DFT results

* CsCrTe2 (space group #160): hybrid DFT (HSE06) theoretical largest gap near EF 0.841 eV, theoretical energy gap between occupied and unoccupied states 0.841 eV, highest spin moment of any atom 3.437 μ_B
* ordered Cd0.6Zn0.4S (space group #44), neutral Cd_i center, 30-atom cell: WC theoretical largest gap near EF 0.702 eV, theoretical energy gap between occupied and unoccupied states 0.482 eV
* corundum-type In2S3, Al_In center, 1 in 12: DD-r²SCANH theoretical largest gap near EF 1.864 eV, theoretical energy gap between occupied and unoccupied states 1.864 eV; vs measured: undoped In2S3 (I41/amd): band gap = 2.12 eV (powder, optical characterisation)
* Be4FeSi (space group F-43m), Ru substituting for Fe, 1 in 8: hybrid DFT (HSE06) theoretical largest gap near EF 1.310 eV, theoretical energy gap between occupied and unoccupied states 1.310 eV
* ZnSnPSb (space group I212121), Se substituting for P, 1 in 8: hybrid DFT (HSE06) theoretical largest gap near EF 0.317 eV, theoretical energy gap between occupied and unoccupied states 0.000 eV
* InGaNAs (space group Pmc21), Si substituting for N, 1 in 8: r²SCANh theoretical largest gap near EF 0.221 eV, theoretical energy gap between occupied and unoccupied states 0.221 eV, M_tot per cell 1 μ_B, highest spin moment of any atom 0.197 μ_B
* Gd2Zr2O7 (space group Fd-3m), F substituting for O (next to 2 Zr), 1 in 28: DFT (r2SCAN) theoretical largest gap near EF 2.273 eV, theoretical energy gap between occupied and unoccupied states 0.902 eV
* Ga2SnTe (space group #122), S_Te center, 1 in 10: DFT (r2SCAN) theoretical largest gap near EF 0.247 eV, theoretical energy gap between occupied and unoccupied states 0.247 eV
* Ga4AlP2Sb3 (space group #8), N_P center (next to 1 Al and 3 Ga), 1 in 6: PBE0 (remark: doubtful) theoretical largest gap near EF 0.554 eV, theoretical energy gap between occupied and unoccupied states 0.554 eV
* K2Mg3SiP4 (space group #5), Sb_Mg center (site 1 of 3), 1 in 9: DFT (r2SCAN) theoretical largest gap near EF 0.442 eV, theoretical energy gap between occupied and unoccupied states 0.000 eV
* Ba3SrTa2O9 (space group #164), C_O center (6-fold site), 3.7% C: hybrid DFT (HSE06) theoretical largest gap near EF 2.355 eV, theoretical energy gap between occupied and unoccupied states 2.355 eV, M_tot per cell 2 μ_B
* Y3In3Ga2N8 (space group #6), neutral V_Ga center (site 2 of 2), 32-atom cell: DD-r²SCANH theoretical largest gap near EF 1.774 eV, theoretical energy gap between occupied and unoccupied states 1.774 eV, M_tot per cell 3 μ_B, highest spin moment of any atom 0.724 μ_B
* MgZrNi2Bi2 (space group Fdd2), Ta substituting for Zr, 1 in 4: r²SCAN+rVV10 theoretical largest gap near EF 0.345 eV, theoretical energy gap between occupied and unoccupied states 0.000 eV
* CuInCr4S8 (space group F-43m): B3PW91 theoretical largest gap near EF 1.424 eV, theoretical energy gap between occupied and unoccupied states 1.424 eV, highest spin moment of any atom 3.033 μ_B; vs measured: ordered moment = 2.54 μB (A-site ordered spinel (breathing pyrochlore), for Cr, 2 K, powder neutron diffraction)
* ScF3 (space group #167), neutral V_Sc center, 32-atom cell: hybrid DFT (HSE06) theoretical largest gap near EF 3.884 eV, theoretical energy gap between occupied and unoccupied states 3.339 eV, M_tot per cell 3 μ_B, highest spin moment of any atom 0.886 μ_B
* pyrochlore In2Si2O7, Ge_Si center, 1 in 8: LMBJ theoretical largest gap near EF 4.193 eV, theoretical energy gap between occupied and unoccupied states 4.193 eV
* WMoSeTe3 (space group #25), Sb_Te center (site 1 of 3), 1 in 12: DFT (LDA) theoretical largest gap near EF 0.481 eV, theoretical energy gap between occupied and unoccupied states 0.000 eV
* chalcopyrite AgAlS2 (space group #122), Pt_Al center, 1 in 10: RS-DDH (remark: doubtful) theoretical largest gap near EF 1.386 eV; vs measured: undoped AgAlS2 (I-42d): band gap = 3.13 eV (single crystal, room-temperature gap)
* Zn6S4SeTe (space group Cm), neutral Te-on-Zn antisite (site 4 of 6), 36-atom cell: hybrid DFT (HSE06) theoretical largest gap near EF 1.218 eV, theoretical energy gap between occupied and unoccupied states 1.218 eV
* SrLaAsSe (space group #160), Br_Se center, 1 in 7: BLYP theoretical largest gap near EF 1.008 eV, theoretical energy gap between occupied and unoccupied states 0.000 eV
* AgCl (space group #160), neutral V_Cl center (site 1 of 3), 24-atom cell: mTASK theoretical largest gap near EF 3.118 eV, theoretical energy gap between occupied and unoccupied states 0.000 eV; vs measured: undoped AgCl (rock-salt, Fm-3m): band gap = 3.2 eV (300 K, indirect)
* ScCrO3 (space group Pnma): hybrid DFT (HSE06) (remark: not the ground state) theoretical largest gap near EF 4.170 eV, theoretical energy gap between occupied and unoccupied states 4.170 eV, highest spin moment of any atom 2.568 μ_B; vs measured: ordered moment = 2.7 μB (for Cr, 1.5 K, neutron powder diffraction)
* Ge2Si (space group C2), B substituting for Si (next to 2 Ge and 2 Si), 1 in 16: hybrid DFT (HSE06) theoretical largest gap near EF 1.212 eV, theoretical energy gap between occupied and unoccupied states 0.000 eV
* Sb2SSeTe, freestanding sheet: DFT (r2SCAN) (remark: doubtful: the cell's symmetry or starting geometry may have kept it from a lower structure) theoretical largest gap near EF 0.773 eV, theoretical energy gap between occupied and unoccupied states 0.773 eV